Calculated properties

r2SCAN run on lithium nitridoborate (Li3BN2) in R-3m finished: net spin moment = 0.00 Bohr magnetons per atom
mBJ run on K2PtI6 in P4/mnc finished: theoretical TB-mBJ bandgap = 1.18 eV; vs lab value: band gap 1.36 eV (powder)
rev-vdW-DF2 run on K2Pt3Ga in R-3m finished: ρ_calc = 10.34 g/cm3, N(EF) = 0.36 per eV per atom
r2SCAN run on SrCuF4 in Cmc21 finished: ρ_calc = 4.61 g/cm3, decomposition energy ΔEd (compound minus competing phases) = 42 meV per atom, energy of cohesion = 4.55 eV per atom
r2SCAN run on AgMo2O6 in Pmmn finished: ρ_calc = 5.16 g/cm3, decomposition energy ΔEd (compound minus competing phases) = 80 meV per atom, energy of cohesion = 5.22 eV per atom, N(EF) = 0.09 per eV per atom
r2SCAN run on Cs3NiO4 in P21/m finished: max. atomic moment = 2.10 μB, Js = 0.00 T, E(lowest non-FM order) − E(FM) = -5 meV per magnetic atom
r2SCAN run on AgBiSeCl2 in Cmcm finished: ρ_calc = 6.01 g/cm3, decomposition energy ΔEd (compound minus competing phases) = -4 meV per atom, energy of cohesion = 2.79 eV per atom
HSE06 run on Cs3Ag3P2 in P63/mmc finished: theoretical band gap = 1.79 eV
r2SCAN run on Li7MgN3 in Amm2 finished: formation energy = -0.51 eV per atom
r2SCAN run on K2Ag(CN)2 in P-1 finished: ρ_calc = 1.98 g/cm3, energy of cohesion = 4.29 eV per atom
r²SCAN+U run on CoFe2SnO6 in R3 finished: max. atomic moment = 3.94 μB, Js = 0.32 T, E(lowest non-FM order) − E(FM) = -119 meV per magnetic atom
r²SCAN+rVV10 run on AgSbBr4 in I-4m2 finished: cell volume per atom = 30.5 Å³ per atom
PBE run on MoO2Cl2 in Fmm2 finished: cell volume per atom = 24.4 Å³ per atom
r2SCAN run on Hf14Sn in R-3 finished: ρ_calc = 12.99 g/cm3, decomposition energy ΔEd (compound minus competing phases) = 50 meV per atom, energy of cohesion = 6.18 eV per atom, N(EF) = 1.02 per eV per atom
r2SCAN run on CrVN2 in P63/mmc finished: formation energy = -1.04 eV per atom
HSE06 run on LSAO (SrLaAlO4) in Cmcm finished: theoretical band gap = 4.60 eV
r²SCAN+U run on CrWF6 in R3 finished: cell volume per atom = 13.5 Å³ per atom
PBE run on Rb2Gd3AsS4 in P63/mmc finished: formation energy = -1.77 eV per atom
HSE06 run on K2Pt3S4 in Fmmm finished: theoretical minimum direct band gap = 2.50 eV, ρ_calc = 5.97 g/cm3, decomposition energy ΔEd (compound minus competing phases) = 11 meV per atom
PBE run on Mg3Ta2B10 in P6/mmm finished: cell volume per atom = 9.5 Å³ per atom
r²SCAN+D4 run on AlSbO3 in R-3 finished: cell volume per atom = 14.0 Å³ per atom
the free ion's multiplets run on La2Sm3CuBi3 in P63/mcm finished: μ_eff (free f ion, 300 K) = 1.6 μB
PBE run on Be2MnF6 in I-42m finished: ρ_calc = 1.53 g/cm3, decomposition energy ΔEd (compound minus competing phases) = 41 meV per atom, energy of cohesion = 4.94 eV per atom
r2SCAN run on CeNiGe in P63/mmc finished: cell volume per atom = 19.2 Å³ per atom; vs lab value: CeNiGe (Pnma): volume 18.83 Å³/atom (diffraction)
r2SCAN run on LiAgI2 in P4/mmm finished: formation energy = -0.81 eV per atom
r²SCAN+U run on NiMnF6 in C2/m finished: energy difference ΔE = E(AFM) − E(FM) with both states in the same structure = 7.6 meV per magnetic atom, change in ferromagnetic stabilization energy per 1% increase in volume = 0.88 meV per magnetic atom, volume change on going from antiparallel to parallel spin order = 0.59 %, local moment size ratio mFM/m_AFM = 1.01, magnitude of the change in the energy difference between parallel and antiparallel spin configurations on 1% volume expansion = 0.88 meV per magnetic atom, unsigned relative volume change to equalize the energies of the two spin orders = 7.5 %
PBE run on YSnF7 in P21/m finished: net spin moment = 0.00 Bohr magnetons per atom
r2SCAN run on CsLuBiF7 in Imma finished: cell volume per atom = 17.5 Å³ per atom
PBE run on ScCrV2O6 in C2/c finished: formation energy = -2.40 eV per atom
PBE run on KMnI4 in Fdd2 finished: formation energy = -0.68 eV per atom
r2SCAN run on Li9Cr3N8 in Pmm2 finished: formation energy = -0.73 eV per atom
PBE run on DyPt2In in Fm-3m finished: formation energy = -0.90 eV per atom